[PBEsol, at 300 K with vibrations] Yb2Pd3Ge5 [Ibam]: V(300 K) from PBEsol including phonons = 18.38 A^3/atom
[PBEsol, at 300 K with vibrations] TlEr [Pm-3m, #221]: V(300 K) from PBEsol including phonons = 25.75 A^3/atom; vs measured: volume 25.64 Å³/atom (diffraction)
[PBEsol, at 300 K with vibrations] Zr2PN [P6_3/mmc, #194]: V(300 K) from PBEsol including phonons = 14.88 A^3/atom
[PBEsol, at 300 K with vibrations] NiThSi2 [Cmcm, #63]: V(300 K) from PBEsol including phonons = 17.11 A^3/atom
[PBEsol, at 300 K with vibrations] RuMgB [Fddd, #70]: V(300 K) from PBEsol including phonons = 13.03 A^3/atom
[PBEsol, at 300 K with vibrations] Al2ScC2 [P-3m1, #164]: V(300 K) from PBEsol including phonons = 11.63 A^3/atom
[PBEsol, at 300 K with vibrations] NbBe2 [Fd-3m]: V(300 K) from PBEsol including phonons = 11.48 A^3/atom
[PBEsol, at 300 K with vibrations] NiSi2P3 [Imm2, #44]: V(300 K) from PBEsol including phonons = 17.10 A^3/atom
[PBEsol, at 300 K with vibrations] tetragonal palladium oxide [P4_2/mmc, #131]: V(300 K) from PBEsol including phonons = 12.41 A^3/atom; vs measured: volume 12.23 Å³/atom (diffraction)
[PBEsol, at 300 K with vibrations] Zr2BN [Cmcm, #63]: V(300 K) from PBEsol including phonons = 12.70 A^3/atom
[PBEsol, at 300 K with vibrations] β-zirconium monosilicide: V(300 K) from PBEsol including phonons = 17.39 A^3/atom; vs measured: volume 17.49 Å³/atom (diffraction)
[PBEsol, at 300 K with vibrations] AgCaP [P-62m, #189]: V(300 K) from PBEsol including phonons = 19.45 A^3/atom; vs measured: volume 19.93 Å³/atom (diffraction)
[PBEsol, at 300 K with vibrations] TcLaSi3 [I4mm, #107]: V(300 K) from PBEsol including phonons = 18.36 A^3/atom
[PBEsol, at 300 K with vibrations] MnNiN [P4/mmm, #123]: V(300 K) from PBEsol including phonons = 9.60 A^3/atom
[PBEsol, at 300 K with vibrations] Cu2Si3P5 [C2, #5]: V(300 K) from PBEsol including phonons = 17.70 A^3/atom